{"compound": "CdMg₃Te₄", "space_group": "#215", "method": "HSE06+D3", "cell volume per atom [Å³ per atom]": 32}
{"compound": "C₄O₂Zr₉", "space_group": "#165", "method": "r²SCAN", "remark": "the magnetic order is undecided", "maximum local magnetic moment [Bohr magnetons]": 0.06, "saturation magnetic polarisation J_s [T]": 0.05, "magnitude of the spin polarization at the Fermi level [%]": 24}
{"compound": "CaGeO₄Pb", "space_group": "#62", "method": "PBEsol", "calculated energy band gap [eV]": 2.9}
{"compound": "Tl3Ni2F7", "space_group": "Cmmm", "method": "r2SCAN+U+rVV10", "cell volume per atom [Å³ per atom]": 15}
{"compound": "Mg₃Se₅Sr₂", "space_group": "#166", "method": "r2SCAN+rVV10", "cell volume per atom [Å³ per atom]": 24}
{"compound": "Al₄As₆Br₂Mg₃S₈", "space_group": "#164", "method": "HSE06", "calculated energy band gap [eV]": 2.1}
{"compound": "cubic Hf₃N₄", "space_group": "#220", "method": "r²SCAN", "B_0 [GPa]": 216, "observed": "bulk modulus 227 GPa (powder, compression measurements)"}
{"compound": "S₂SeY₂", "space_group": "#62", "method": "HSE06+D3", "cell volume per atom [Å³ per atom]": 21}